Crystal, Symmetry, System, Functional, Remark, Atomic volume [Å3/atom], measured
hexagonal La2O3, P-3m1, -, DFT-PBE, -, 16.8, La2O3 (Ia-3): volume = 18.62 Å³/atom (diffraction)
rutile SnO2, P42/mnm, -, DFT-PBE, -, 12.6, volume = 11.92 Å³/atom (diffraction)
Si4GeSn3, No. 35, -, GFN1-xTB (tight binding), -, 25.7, -
Au, No. 225, -, vdW-DF2, -, 20.7, volume = 16.96 Å³/atom (diffraction)
rock-salt GeSe, Fm-3m, -, DFT-r2SCAN, -, 22.2, GeSe (Pnma): volume = 22.91 Å³/atom (diffraction)
Sn3Ge5, No. 6, -, DFT-r2SCAN, -, 27.3, -
β-Ga2O3, C2/m, -1% uniaxial strain along [010], PET-OMat-S+D3(BJ) (machine-learned potential), -, 10.7, "unstrained Ga2O3 (C2/m): volume = 10.44 Å³/atom (273 K, diffraction)"
In2Ga3BSb6, No. 25, -, DFT-PBEsol, -, 28.4, -
HoNiGe3, Cmmm, -, DFT-PBE, -, 18.1, -
Ta2N2PCl, No. 7, ε_biax = +1% in the (010) plane, PET-MAD-S 1.6 (machine-learned potential), -, 14.5, -
Fe2CoNi, No. 123, -, PET-OMat-S (machine-learned potential), doubtful: it relaxed to a cell whose proportions differ from the given one's by over 8%, 11.4, -
Y2Re4SiGeC2, No. 38, -, DFT-PBE, -, 15.9, -
GeSi4C, Imm2, -1% uniaxial strain along [001], DFT (LDA), -, 16.6, -
alpha-Sn, No. 227, +1.6% uniaxial strain parallel to [001], DFT-PBEsol, -, 34.9, unstrained Sn (Fd-3m): volume = 34.19 Å³/atom (diffraction)
SnSiO4, C2, -, DFT-PBE, -, 18.8, -
Co9PtNi2, No. 123, ε_biax = +3% in the (001) plane, PET-OMat-S (machine-learned potential), -, 11.5, -
scheelite-type SrMoO4, I41/a, +3% uniaxial strain along [001], PET-MAD-S 1.6 (machine-learned potential), -, 14.8, "unstrained SrMoO4 (I41/a): volume = 14.64 Å³/atom (298 K, diffraction)"
HfTi2IrSi4, No. 6, -, DFT-PBEsol, -, 14.8, -
NbSiC2, No. 156, ε_biax = +2.4% in the (11-20) plane, DFT-PBE, -, 12.8, -
Ni2SiGe, Pmc21, -, SevenNet-0 (machine-learned potential), -, 12.9, -
Sr2LaTaAs4, No. 12, -, optB86b-vdW, -, 26.1, -
B2 HfRu, -, ε_biax = -3% in the (110) plane, DFT-PBEsol, -, 16.0, unstrained HfRu (Pm-3m): volume = 16.77 Å³/atom (diffraction)
BiSb, No. 225, -, AM05, -, 31.8, -
In4ScAlN6, P3m1, at 20 GPa, DFT (LDA), -, 12.8, -